DFT results

V2SnO6 [P-31m], neutral point defect Li_i, 27-atom supercell; PBEsol+DMFT; largest long-lived d-shell local moment in the paramagnetic state 0.859 Bohr magnetons; maximum short-time (τ = 0) d-shell moment 1.623 Bohr magnetons
SrIrGaO6 [P312], point defect Zn_Ga, 1 in every 6 substituted; r2SCAN meta-GGA; cell parameter a 5.159 Å; c-axis length 5.342 Å; avg. dopant–NN distance (6 neighbors) 2.050 Å; ΔV_atom/V_atom 0.269 %
ScAgZn2 [Fm-3m], point defect Lu_Sc, 1 in every 8 substituted; r2SCAN+SOC; energy of substitution 0.15 eV
Hf6Zr2N(111) surface [Fm-3m], d_slab = 15.4 Å; DFT (PBEsol); electron work function 4.52 eV
AgNCO [Cmcm]; r2SCAN+rVV10 (remark: doubtful); cell parameter a 3.564 Å; vs experimental value: a = 3.88, b = 10.752, c = 5.804 Å (crystal structure redetermination, on the paper's own axes)
BaLaAl2Ge2 [P-3m1], neutral point defect V_La, 54-atom cell, μ_i = μ_i(pure element); PET-MAD-S 1.6 (machine-learned potential); E_f 3.50 eV
Ni3Se4O10Cl2 [C2/m]; HSE06 hybrid DFT (remark: not the ground state); cell parameter a 7.351 Å; b lattice parameter 13.87 Å; c-axis length 5.801 Å; conventional unit cell angle β 107.6 °; vs experimental value: a = 7.17, b = 13.7, c = 5.63 Å (powder, rotation electron diffraction, on the paper's own axes)
Ag3CuAl2, (110) film, ~9 Å thick, indexed on the ordered crystal's axes, outermost Ag replaced by Au; BEEF-vdW; electron work function 4.66 eV
Cu5Sb [C2/m], point defect As_Sb, 1 in every 6 substituted; r2SCAN meta-GGA; cell parameter a 8.161 Å; b lattice parameter 3.762 Å; c-axis length 5.406 Å; avg. dopant–NN distance (12 neighbors) 2.643 Å; ΔV_atom/V_atom -1.362 %
InAl4As3Sb2 [Cm]; MS-B86bl (remark: doubtful); electron effective mass m* 0.11 m_0
Zn5In2Te4Se4 [C2]; HSE06 hybrid DFT; average bond length from Se to its 3 closest atoms 2.530 Å; average bond length from Te to its 3 closest atoms 2.669 Å
La3Ag2Al7 [R-3m]; optB88-vdW; computed bandgap energy 0.00 eV
Ti4Co5Ag [P4/mmm]; r2SCAN meta-GGA; cell parameter a 2.993 Å; c-axis length 14.50 Å; mass density 7.594 g/cm3; average nearest-neighbor distance 2.500 Å; closest atom–atom distance 2.405 Å
Hf4NbN4 [I4/m]; DFT (PBEsol); density of electronic states g(E) within roughly 0.4 eV on either side of the Fermi level 0.333 states/eV per atom
Ti9VSi6 [P312], neutral V interstitial, 32-atom cell; DFT (PBEsol); density of electronic states g(E) within roughly 0.4 eV on either side of the Fermi level 0.717 states/eV per atom
Mg3AlB8 [P6/mmm], neutral Mg-on-Al antisite, 48-atom cell; r2SCAN meta-GGA; density of electronic states g(E) within roughly 0.4 eV on either side of the Fermi level 0.188 states/eV per atom
TaNbMoAl9 [Cm], neutral Al vacancy (next to 8 Al, 3 Mo and 1 Ta), 36-atom cell; DFT (PBEsol); density of electronic states g(E) within roughly 0.4 eV on either side of the Fermi level 0.245 states/eV per atom; M_tot per cell 0.000 Bohr magnetons; maximum spin magnetic moment on a single atom 0.000 Bohr magnetons
TaNiP(010) surface [Pnma], d_slab = 7.1 Å; TM; density of electronic states g(E) within roughly 0.2 eV on either side of the Fermi level 0.611 states/eV per atom
Sn4SeTe3 [P2/c], point defect Sb_Se, 1 in every 4 substituted; optB88-vdW (remark: doubtful: it includes the strain energy of another functional's geometry); energy of substitution 1.00 eV
K2SnHfSe4 [P2/m], point defect In_Sn, 1 in every 4 substituted; HSE06 hybrid DFT; computed maximum gap around the Fermi energy 0.670 eV; computed E_LUMO − E_HOMO 0.000 eV
PbSn2HgTe4 [Pmmm], point defect Cu_Sn, 1 in every 8 substituted; r2SCAN meta-GGA; density of electronic states g(E) within roughly 0.4 eV on either side of the Fermi level 0.320 states/eV per atom
InAlTe3 [Cc]; DFT (PBEsol) (remark: doubtful); m_h* (harmonic average over directions) 0.310 m_0
chalcopyrite AgGaTe2, point defect Ni_Ag, 1 in every 8 substituted; r2SCAN meta-GGA; computed maximum gap around the Fermi energy 0.421 eV; computed E_LUMO − E_HOMO 0.421 eV; vs experimental value: undoped AgGaTe2 (I-42d): band gap = 1.32 eV
Sc2Nb3Ge3 [Amm2]; r2SCAN-L; density of electronic states g(E) within roughly 0.4 eV on either side of the Fermi level 0.532 states/eV per atom
VNi2Te3 [P21/m], sheet, 1-layer-thick film; r2SCAN+D3(BJ); electron work function 4.69 eV
VCu4Ru4 [I4/mmm]; r2SCAN+D3(BJ)-ATM; density of electronic states g(E) within roughly 0.4 eV on either side of the Fermi level 0.862 states/eV per atom
LaSc5Zn4, (101) film, ~10 Å thick, indexed on the ordered crystal's axes, outermost Sc replaced by Mg; HISS; electron work function 3.53 eV
fcc Ni, point defect W_Ni, doped with 12.5% tungsten; DFT-LDA; density of electronic states g(E) within roughly 0.4 eV on either side of the Fermi level 1.242 states/eV per atom; M_tot per cell 0.000 Bohr magnetons; maximum spin magnetic moment on a single atom 0.000 Bohr magnetons
LiHg2TlS4 [I-42m]; HSE06 hybrid DFT; computed maximum gap around the Fermi energy 1.317 eV; computed E_LUMO − E_HOMO 1.317 eV
CoMoAs2(10-10) surface [P63/mmc], d_slab = 14.8 Å; OFR2; density of electronic states g(E) within roughly 0.2 eV on either side of the Fermi level 0.653 states/eV per atom
SnZnS2 [Cm], sheet, 2 layers; rev-vdW-DF2 (remark: doubtful); valence band maximum below the vacuum level 5.99 eV
PdNi3 [P4/mmm]; DFT (PBEsol); cell parameter a 2.574 Å; c-axis length 6.949 Å; mass density 10.19 g/cm3; average nearest-neighbor distance 2.463 Å; closest atom–atom distance 2.426 Å